ordered Ba0.5Ca0.5Pb2 (space group Pnma) by GGA-PBEsol → average volume per atom 32.4 Å3/atom
AuPd3 (space group Cmmm), 1.5 GPa by GGA-PBEsol → average volume per atom 15.0 Å3/atom
ordered SrSnSe0.5S1.5 (space group I4/mmm) by PET-MAD-S 1.6 (machine-learned potential) → average volume per atom 26.9 Å3/atom
vacancy-ordered double perovskite Cs2TeCl6 (space group Fm-3m) by MS-PBEl → average volume per atom 37.9 Å3/atom; vs experiment: volume = 31.65 Å³/atom (diffraction)
Co2Ag2Ni (space group I4mm) by PET-OMat-S (machine-learned potential) → average volume per atom 13.6 Å3/atom
Ga2S2Te (space group I41md), biaxial ε_∥ = -1%, (110) plane by r2SCAN meta-GGA → average volume per atom 25.6 Å3/atom
ordered In0.125Ga0.375Al0.5As (space group C2), 1.5 GPa by r2SCAN meta-GGA → average volume per atom 23.0 Å3/atom
SiH3F2NOS (space group P-1), at 0.5 GPa by r2SCAN+D3(BJ) → average volume per atom 12.6 Å3/atom
ditantalum boride (Ta2B) (space group I4/mcm) by PET-MAD-S 1.6 (machine-learned potential) → average volume per atom 13.6 Å3/atom; vs experiment: volume = 13.56 Å³/atom (diffraction)
MnAu4 (space group C2/m) by GGA-PBEsol (remark: not the ground state) → average volume per atom 16.4 Å3/atom
Zr4ZnCdC (space group P-1) by r2SCAN meta-GGA → average volume per atom 19.1 Å3/atom
AuAgS4 (space group P2/c), biaxial ε_∥ = +3%, (001) plane by GGA-PBEsol → average volume per atom 20.4 Å3/atom
Ti2PdAuGa4 (space group Amm2) by GGA-PBEsol → average volume per atom 15.8 Å3/atom
EuCuAs (space group P4/nmm) by SevenNet-0 (machine-learned potential) → average volume per atom 21.0 Å3/atom
SnSb3 (space group R-3m), +2% uniaxial strain along [11-20] by SevenNet-l3i5 (machine-learned potential) → average volume per atom 31.9 Å3/atom
MgMn2NP (space group Cmcm) by r2SCAN meta-GGA → average volume per atom 11.2 Å3/atom
TaFe (space group Pm-3m), parallel (FM) spin order by DFT-LDA → average volume per atom 13.5 Å3/atom
ordered Mg0.8Cd0.2Se0.4Te0.6 (space group R3m) by PET-OMat-S (machine-learned potential) → average volume per atom 31.9 Å3/atom
La4AsPTe2 (space group Pmm2), biaxial ε_∥ = -1%, (001) plane by GGA-PBEsol → average volume per atom 29.7 Å3/atom
FeCo3Ge (space group Cmcm) by GGA-PBEsol → average volume per atom 11.1 Å3/atom
TiMnSb (space group P4/nmm) by r2SCAN meta-GGA → average volume per atom 17.2 Å3/atom
Y2TiPd6 (space group P6/mmm) by MACE-MPA-0 (machine-learned potential) → average volume per atom 18.3 Å3/atom
PdCrO4 (space group Cmmm), up-up-down spin configuration by GGA-PBEsol → average volume per atom 9.9 Å3/atom
SbIn3S4Te2 (space group Cm), -1.6% [001] uniaxial strain by HSE06 hybrid DFT → average volume per atom 32.9 Å3/atom